HSE run on F6 Hg1 Ir1 (space group R-3, no. 148) finished: highest spin magnetic moment among all atomic sites = 0.632 Bohr magnetons
PBEsol+U run on Mn1 O1 (space group R-3m, no. 166), -1.2% biaxial strain in the (0001) plane finished: highest spin magnetic moment among all atomic sites = 4.424 Bohr magnetons [expt.: unstrained Mn1 O1 (NaCl type, rhombohedrally distorted, R-3m): ordered moment 4.7 μB (for Mn)]
r²SCAN run on Cu3 F8 S1 (space group C222, no. 21) finished: highest spin magnetic moment among all atomic sites = 0.360 Bohr magnetons
r²SCAN run on BaSrCrSnO6 (space group F-43m), -3% biaxial strain in the (001) plane finished: highest spin magnetic moment among all atomic sites = 1.930 Bohr magnetons, energy difference ΔE with respect to the unstrained lattice = 17.81 meV/atom, mean in-plane stress σ∥ (positive = tensile) = -10.67 GPa
DD-r²SCANH run on Cl2 Cr1 F1 (space group Immm, no. 71), +1% biaxial strain in the (001) plane finished: highest spin magnetic moment among all atomic sites = 2.957 Bohr magnetons
HSE run on Cr1 Pb2 (space group P6222, no. 180) finished: highest spin magnetic moment among all atomic sites = 4.178 Bohr magnetons
PBEsol+U run on F6 In2 Mn1 Zn1 (space group Fm-3m, no. 225) finished: highest spin magnetic moment among all atomic sites = 4.241 Bohr magnetons, VRH Poisson's ratio = 0.365, isotropic aggregate VP = 4.526 km s⁻¹, transverse wave speed cT in a polycrystalline solid = 2.087 km s⁻¹, Debye temperature ΘD from the average sound velocity = 287.1 K
LDA+U run on O'3-NaNiO2, +1.5% biaxial strain in the (001) plane, other dimensions held finished: highest spin magnetic moment among all atomic sites = 1.094 Bohr magnetons [expt.: unstrained NaNiO2 (monoclinic Jahn-Teller distorted layered structure, C2/m): ordered moment 1 μB (powder, for Ni, neutron diffraction)]
DFT-LDA run on C4H16Cl4FeN2 (space group P21/c, no. 14), at 1.5 GPa finished: highest spin magnetic moment among all atomic sites = 3.264 Bohr magnetons
PBE+U run on K1 O7 V2 Y1 (space group P4/mmm, no. 123) finished: highest spin magnetic moment among all atomic sites = 0.000 Bohr magnetons
WC run on HfCrRuAl (space group F-43m), +1.6% biaxial strain in the (111) plane finished: highest spin magnetic moment among all atomic sites = 2.797 Bohr magnetons
GGA-PBEsol run on Er1 Pt4 Si3 Sr2 (space group P-4m2, no. 115), -2% biaxial strain in the (001) plane finished: highest spin magnetic moment among all atomic sites = 2.567 Bohr magnetons, mean in-plane stress σ∥ (positive = tensile) = -2.331 GPa
WC run on AmO2 (space group P42/mnm) finished: highest spin magnetic moment among all atomic sites = 4.943 Bohr magnetons
HISS run on In1 O7 Ru2 Y1 (space group Imma, no. 74) (remark: not the ground state) finished: highest spin magnetic moment among all atomic sites = 1.440 Bohr magnetons
r²SCAN run on Mn1 O4 Se1 (space group Cmcm, no. 63) finished: highest spin magnetic moment among all atomic sites = 4.556 Bohr magnetons [expt.: ordered moment 4.76 μB (α, NiSO4 type, for Mn, 5 K, neutron diffraction)]
PBEsol+U run on Ag2 Al1 Cl6 Fe1 I2 (space group P1, no. 1), spins ferromagnetic finished: highest spin magnetic moment among all atomic sites = 4.079 Bohr magnetons
GGA-PBEsol run on C8H24Cl2CuN4O8 (space group P-1, no. 2) finished: highest spin magnetic moment among all atomic sites = 0.549 Bohr magnetons
rVV10 run on Mg6OsS6O2 (space group I4/mmm) finished: highest spin magnetic moment among all atomic sites = 1.433 Bohr magnetons
r²SCAN run on rosiaite-type NiSb2O6, at 1.5 GPa finished: highest spin magnetic moment among all atomic sites = 1.715 Bohr magnetons [expt.: NiSb2O6 (P42/mnm) at ambient pressure: ordered moment 1.6 μB (for Ni, 1.5 K, neutron powder diffraction)]
PBE+U run on Ba2 O6 Sc1 V1 (space group Fm-3m, no. 225) finished: highest spin magnetic moment among all atomic sites = 0.000 Bohr magnetons
HLE17 run on Ni2 O4 Si1 (space group Fd-3m, no. 227), at 10 GPa finished: highest spin magnetic moment among all atomic sites = 1.593 Bohr magnetons [expt.: Ni2 O4 Si1 (Pnma) at ambient pressure: ordered moment 2.03 μB (for Ni, 2 K, neutron powder diffraction)]
HSE run on spinel CuCr2Se4, -2.25% uniaxial strain along [111] finished: highest spin magnetic moment among all atomic sites = 3.157 Bohr magnetons [expt.: unstrained CuCr2Se4 (Fd-3m): ordered moment 2.81 μB (for Cr, neutron diffraction)]
DFT-LDA run on Cr1 Cs2 H6 Li1 (space group P-3m1, no. 164), spins ferromagnetic finished: highest spin magnetic moment among all atomic sites = 2.049 Bohr magnetons
r²SCAN+rVV10 run on Cr2Se2ClI (space group Pmm2), +3% biaxial strain in the (001) plane, other dimensions held finished: highest spin magnetic moment among all atomic sites = 3.198 Bohr magnetons, energy difference ΔE with respect to the unstrained lattice = 17.29 meV/atom, mean in-plane stress σ∥ (positive = tensile) = 3.600 GPa